DFT results

Formula & Space group & System & Method & Result & lab value \\
\hline
tetragonal Ba12TiO8(O2)6 & I4/mmm & - & r²SCAN & energy of formation -2.49 eV per atom & - \\
RbLi3Sc2Sb2Te2 & R3m & - & HSE06 & theoretical band gap 0.98 eV & - \\
ScHf6TiN10 & C2/m & - & r²SCAN & bulk modulus 246 GPa & - \\
hexagonal Nb3AsS3(11-20) & P6_3/m & - & r²SCAN+rVV10 & work function 4.90 eV & - \\
rutile CrO2 & - & - & r²SCAN & net moment 0.67 μB per atom & saturation moment per atom 0.67 μB (rutile, magnetization) \\
LiCaSb & F-43m & - & HSE06 & theoretical band gap 1.25 eV & - \\
trigonal BiInTeO6 & P312 & - & r²SCAN+rVV10 & theoretical least direct gap 2.67 eV & - \\
orthorhombic CuBS2 & Pna2_1 & - & HSE06 & theoretical least direct gap 3.48 eV & CuBS2 (I-42d): band gap 3.61 eV (powder, UV-Vis diffuse reflectance) \\
GaO & R-3m & - & rev-vdW-DF2 & energy of formation -1.52 eV per atom & - \\
monoclinic GaSb2SeS3Cl & P2_1/m & - & G0W0@r²SCAN (with r²SCAN's spin-orbit coupling added) & theoretical least direct gap by G0W0 with spin-orbit coupling 2.60 eV; theoretical excess of the least direct gap over the band gap by G0W0 with spin-orbit coupling 0.18 eV & - \\
tetragonal Al2SbAs & I-42d & point defect H_i & the study of a defect (r²SCAN+rVV10, against HSE06's band edges) & defect's formation energy in mid-gap, under the growth that favours it 1.62 eV & - \\
trigonal Ca14Ac7P6NI28 & P3 & gap: HSE06, wavelength: 589, thickness: 500 & r²SCAN with independent particles and HSE06's gap & spread of the onset of absorption between polarisations 0.01 eV; absorption coefficient at 589 nm 0.00 per μm; limiting solar efficiency of a film 500 nm thick 5.0 %; electronic permittivity by independent particles 4.40; Abbe number 9.6 & - \\
monoclinic Al3HS4 & C2 & - & r²SCAN & density 2.08 g/cm³; energy above competing phases 103 meV/atom; cohesive energy 4.06 eV/atom & - \\
Ta3NbNi2 & Fd-3m & (331) surface, no spin & r²SCAN & surface energy 2.51 J/m² & - \\
triclinic Y5TaWO12 & P-1 & neutral point defect V_W & r²SCAN & change of the net moment by a vacancy 2 μB & - \\
monoclinic K19BaO(CN2)8F3 & Cm & - & r²SCAN+rVV10 & bulk modulus 37 GPa & - \\
KPtVO4 & C2/m & - & r²SCAN+rVV10 & volume 16.0 Å³ per atom & - \\
tetragonal SrLa2O4 & I-42d & - & r²SCAN & energy above competing phases 66 meV/atom & - \\
CsMgSiTe3 & C2/m & - & r²SCAN+rVV10 & net moment 0.00 μB per atom & - \\
monoclinic TaMo35N19 & Cm & - & r²SCAN & energy of formation -0.38 eV per atom & - \\
monoclinic MgAl2Se4 & Pc & - & r²SCAN+rVV10 & volume 25.1 Å³ per atom & - \\
Mn8CoNiPt6 & Ama2 & - & a learned potential, harmonic, on a structure that the potential relaxed and DFT didn't & lowest optical phonon at Γ (negative if imaginary) by a learned potential 55 cm⁻¹; highest phonon at Γ without the LO shift by a learned potential 278 cm⁻¹; lowest phonon among the waves that double the cell (negative if imaginary) by a learned potential 36 cm⁻¹; most imaginary phonon (negative, or 0 if there is none) by a learned potential 0 cm⁻¹; top of the phonon spectrum by a learned potential 278 cm⁻¹; mean phonon frequency by a learned potential 166 cm⁻¹ & - \\
CuSi2O5 & P-1 & - & r²SCAN+U+rVV10 & exfoliation energy 14.1 meV/Å²; exfoliation energy without the dispersion term 3.1 meV/Å² & - \\
tetragonal FeCo2Pd3 & P4/mmm & neutral point defect V_Fe, Fe-rich & r²SCAN & defect formation energy 2.22 eV & - \\